[HSE06] monoclinic NaHClBr(010) surface [Cm], 8.8 Å thick film: computed smallest direct gap = 5.539 eV
[r2SCAN] hexagonal yttrium disilicide [P6/mmm], Li-on-Si substitution, site fraction 1/16: substitution energy = -1.1 eV
[PBEsol] rhombohedral In₅Ga₃P₄As₄ [R3m], neutral P monovacancy (site 1 of 4), calculated in a cell of 48 atoms (remark: doubtful: the moment doesn't fit the electron count, so bands are partly filled on this k-mesh): net spin moment of the cell = 0.872 μB, largest spin moment on one atom = 0.072 μB
[r2SCAN] tetragonal HfPd₄In₃(100) surface [I4/mmm], 9.3 Å thick film: surface energy = 1.1 J/m²
[HSE06] delafossite copper scandium oxide [R-3m]: volume = 13 Å³ per atom; vs expt.: volume 12.75 Å³/atom (diffraction)
[r²SCAN+rVV10] tetragonal PtNiSi [P4/nmm]: volume = 13 Å³ per atom
[HSE12] tetragonal Mg₄Ga₂N(110) surface [I4₁/amd], 6.0 Å thick film: work function = 3.4 eV
[LDA] tetragonal WMoSn [I4/mmm]: density of states within about 0.4 eV of the Fermi level = 0.411 states/eV per atom
[r2SCAN] tetragonal CoNi₂Zn [I4/mmm], Ir-on-Co substitution, site fraction 1/8: substitution energy = 0.0 eV
[PBEsol+DMFT] cubic LuNi₄Cd [F-43m]: computed band gap = 0.0 eV
[r2SCAN] cubic TiMn₂ [Fd-3m], neutral Mn monovacancy, 24-atom cell, Mn-rich growth conditions (remark: doubtful): formation energy = 2.2 eV
[r²SCAN+rVV10] monoclinic Co₃PtPd₂(100) surface [C2/m], 10.9 Å thick film: magnetic moment = 1.2 μB per atom
[r²SCAN+D3(BJ)] triclinic BaCaRu₂O₈ [P-1], N-on-O substitution (4-fold site), site fraction 1/24: net spin moment of the cell = 11 μB, largest spin moment on one atom = 0.912 μB
[LDA] trigonal Y₂ZrZn₃(10-10) surface [P-3m1], 16.8 Å thick film: density of states within about 0.2 eV of the Fermi level = 1.077 states/eV per atom
[r2SCAN] orthorhombic Ga₂GeO₅ [Pnnm], Se-on-O substitution (site 2 of 4), site fraction 1/20: substitution energy = 4.0 eV
[rVV10] W₅As₄, (110) film, approximately 14 Å thick, with Bi on the outermost As sites: work function = 4.2 eV
[PET-OMat-S (machine-learned potential)] tetragonal Ti₃MnPd₄ [P4/mmm]: volume = 15 Å³ per atom
[PBEsol] Ca₂ScO₃, (001) film, ~10 Å thick ({110} of the parent cubic lattice): density of states within about 0.2 eV of the Fermi level = 0.326 states/eV per atom
[PET-OMat-S (machine-learned potential)] orthorhombic V₃Ni₅ [Pbam], neutral Ni monovacancy (site 1 of 3), 32-atom cell, Ni-rich growth conditions: formation energy = 2.1 eV
[PBEsol] triclinic CsVSSe₂(010) surface [P-1], 6.6 Å thick film: magnetic moment = 0.0 μB per atom
[LDA] monoclinic NiCu₅(100) surface [C2/m], 15.0 Å thick film: computed band gap = 0.0 eV
[r2SCAN] monoclinic Sr₃Ga₂Al₂ [C2/m]: density of states within about 0.4 eV of the Fermi level = 0.537 states/eV per atom
[PBEsol] TiTaMn, (110) film, approximately 11 Å thick, with Fe on the outermost Mn sites: work function = 4.3 eV
[DD-r²SCANH] rhombohedral MgCdZn₄S₆ [R3], neutral Cd monovacancy, calculated in a cell of 48 atoms: computed widest gap near the Fermi level = 2.943 eV, net spin moment of the cell = 2 μB, largest spin moment on one atom = 0.344 μB